DFT results

Formula & Symmetry & System & measured & Theory & Remark & Result \\
\hline
monoclinic RbK₃N₄F₂ & Cm & external pressure of 15 GPa & - & r2SCAN & without LO-TO splitting & highest phonon wavenumber at q = 0 (without LO–TO splitting) 1998 cm^-1 \\
VRuCoSi3 & R3m & +1% biaxial strain in the (0001) plane & - & PBEsol & - & average volume per atom 14 Å³ per atom \\
orthorhombic YCuC₂ & Amm2 & - & - & r2SCAN & - & ΔH_f -0.2 eV atom⁻¹ \\
orthorhombic Sr₂IrCuN₂ & Pmmm & same cell size and shape as Ca₂IrCuN₂ & - & MACE-MPA-0 (machine-learned potential) & without LO-TO splitting & highest phonon wavenumber at q = 0 (without LO–TO splitting) 640 cm^-1 \\
L12 MnPd₃ & Pm3̄m & - & MnPd3 (I4/mmm): ordered moment 4 μB (powder, for Mn, neutron diffraction) & PBEsol & - & electronic DOS in a window of about ±0.2 eV centered on the Fermi energy 1.054 states/eV per atom; mean Fermi speed 3.090 10⁵ m/s; spin polarization near the Fermi level 1.83 %; highest spin magnetic moment among all atomic sites 3.934 Bohr magnetons \\
cubic Sr₃InO & Pm3̄m & - & - & LDA & - & ΔH_f -1.5 eV atom⁻¹ \\
orthorhombic Rb₂Na₂HfS₄ & C222 & - & - & HSE06 & - & average volume per atom 34 Å³ per atom \\
L12 TiPd₃ & - & -1.5% (111) biaxial strain & unstrained TiPd3 (Pm-3m): volume 13.94 Å³/atom (diffraction) & r2SCAN+rVV10 & - & average volume per atom 14 Å³ per atom \\
rhombohedral Sn₃SSe₅ & R3 & shear strain of +1.2% between the [11̄00] and [112̄0] directions & unstrained Sn3SSe5 (alloy, P-3m1): optical gap 1.41 eV (300 K, piezoreflectance) & rVV10 & - & computed band gap 0.2 eV \\
MgTe & R3m & - & MgTe (F-43m): band gap 3.6 eV & r2SCAN-L & - & computed direct band gap 3.016 eV \\
tetragonal MgHg₄Te₅ & I4̄m2 & - & - & PET-MAD-S 1.6 (machine-learned potential) & - & ΔH_f -0.4 eV atom⁻¹ \\
tetragonal Li₂RaSiS₄ & I4̄2m & - & - & PET-MAD-S 1.6 (machine-learned potential) & - & compression modulus 44 GPa \\
tetragonal MnAu₂ & I4/mmm & - & - & MACE-MPA-0 (machine-learned potential) & - & lowest optical-branch frequency at the BZ center (negative for an imaginary mode) 95.46 cm^-1 \\
LaPtZnAl2 & I4mm & - & - & PBEsol & - & average volume per atom 19 Å³ per atom \\
TaTiMoS6 & P3m1 & - & - & rVV10 & - & lowest optical-branch frequency at the BZ center (negative for an imaginary mode) 20.73 cm^-1 \\
orthorhombic Y₂PtAl & Amm2 & - & - & PET-MAD-S 1.6 (machine-learned potential) & without LO-TO splitting & highest phonon wavenumber at q = 0 (without LO–TO splitting) 277 cm^-1 \\